DFT results

At the BEEF-vdW level, A15 trichromium silicide shows an electronic density of states near the Fermi level (within about 0.4 eV) of 0.702 states/eV per atom.
According to PBEsol, a substitutional Ta impurity at the Nb site (Ta(Nb)) in Ba₃Nb₂S₇ (#139) (substitution level 1/4) has an electronic density of states near the Fermi level (within about 0.4 eV) of 0.257 states/eV per atom.
According to HSE06, a neutral Rh-on-Ir antisite in Ca2IrRh3 (R-3m) (24-atom cell) has an electronic density of states near the Fermi level (within about 0.4 eV) of 0.503 states/eV per atom.
According to optB86b-vdW, a substitutional Mn impurity at the Cr site (Mn(Cr)) in CrTaC₂ (#166) (with 25% manganese) has an electronic density of states near the Fermi level (within about 0.4 eV) of 0.519 states/eV per atom, a spin polarisation of the electronic states near the Fermi level of 20.71 %, a total spin magnetic moment of the cell of 6.573 μ_B and a largest single-site spin moment (m_max) of 1.949 μ_B.
According to HISS, Fr₂KAgF₆ (#225) (remark: doubtful: the average over energy may be far from the value at the Fermi level itself, and can even change the other way) has an electronic density of states near the Fermi level (within about 0.4 eV) of 0.063 states/eV per atom.
At the HSE12 level, a substitutional W impurity at the Sc site (W(Sc)) in Sc₂Pd₅Al (#55) (substitution level 1/8) shows an electronic density of states near the Fermi level (within about 0.4 eV) of 0.431 states/eV per atom.
According to PBEsol, Cu₃Ru₃NbIr (#156) has an electronic density of states near the Fermi level (within about 0.4 eV) of 0.760 states/eV per atom and an E_mix (ref. Cu₃Ru₃Ir₂ and Cu₃Ru₃Nb₂, both P3̄m1) of 16.18 meV atom⁻¹.
According to r²SCAN+SOC, YAu₂Al₃ (#191) has an electronic density of states near the Fermi level (within about 0.4 eV) of 0.264 states/eV per atom.
At the HSE06 level, a neutral N vacancy in LaPdGaN (P4/nmm) (32-atom cell) shows an electronic density of states near the Fermi level (within about 0.4 eV) of 0.307 states/eV per atom.
At the r²SCAN level, a substitutional Co impurity at the Pd site (Co(Pd)) (8-fold site) in Ti₃Pd₄ (#148) (substitution level 1/16) shows an electronic density of states near the Fermi level (within about 0.4 eV) of 0.957 states/eV per atom.
According to LDA, Hf3Ta2NbC6 (P3m1) has an electronic density of states near the Fermi level (within about 0.4 eV) of 0.260 states/eV per atom.
At the GFN1-xTB (tight binding) level, TaW₂MoSe₈ (#187) shows an electronic density of states near the Fermi level (within about 0.4 eV) of 0.301 states/eV per atom.
At the r²SCAN+rVV10 level, a substitutional Cr impurity at the vanadium site (Cr(V)) (next to 4 Ti and 4 V) in TiV₂Ir (#216) (substitution level 1/16) shows an electronic density of states near the Fermi level (within about 0.4 eV) of 0.750 states/eV per atom.
According to HSE06, a neutral Si self-interstitial (Siᵢ) in Ge₂Si₅C₅ (#156) (supercell size: 48 atoms) has an electronic density of states near the Fermi level (within about 0.4 eV) of 0.073 states/eV per atom.
At the PBEsol level, a neutral Ga antisite on the Zn site (Ga(Zn)) in Zn₂Ga₃Al₆ (#166) (supercell size: 44 atoms) shows an electronic density of states near the Fermi level (within about 0.4 eV) of 0.369 states/eV per atom.
According to SCAN, hcp silver has an electronic density of states near the Fermi level (within about 0.4 eV) of 0.283 states/eV per atom.
According to rVV10, UPdIn (#157) has an electronic density of states near the Fermi level (within about 0.4 eV) of 1.758 states/eV per atom, a spin polarisation of the electronic states near the Fermi level of 65.71 % and a largest single-site spin moment (m_max) of 2.078 μ_B. In experiments on UPdIn (P-62m), the ordered moment is 1.5 μB (for U).
At the PBEsol level, HfNb₂TiO₈ (#6) shows an electronic density of states near the Fermi level (within about 0.4 eV) of 0.237 states/eV per atom.
According to HSE06, Si₃GeSn₂ (#156) has an electronic density of states near the Fermi level (within about 0.4 eV) of 0.131 states/eV per atom.
At the r²SCAN+SOC level, a substitutional Re impurity at the Al site (Re(Al)) in Nb₂AlC MAX phase (substitution level 1/8) shows an electronic density of states near the Fermi level (within about 0.4 eV) of 0.412 states/eV per atom.
At the HISS level, TiNb₂WC₂ (#6) shows an electronic density of states near the Fermi level (within about 0.4 eV) of 0.275 states/eV per atom.
At the HSE12s level, Cd substituting for Ag in LaY4Ag (P4/mmm) (1 in 4) shows an electronic density of states near the Fermi level (within about 0.4 eV) of 1.256 states/eV per atom.
At the BEEF-vdW level, Fe₃Co₅ (#166) shows an electronic density of states near the Fermi level (within about 0.4 eV) of 0.996 states/eV per atom, a spin polarisation of the electronic states near the Fermi level of -71.77 % and a largest single-site spin moment (m_max) of 2.765 μ_B.
According to optB86b-vdW, a substitutional Al impurity at the Ni site (Al(Ni)) in NiBiTe (#31) (substitution level 1/8) has an electronic density of states near the Fermi level (within about 0.4 eV) of 0.491 states/eV per atom.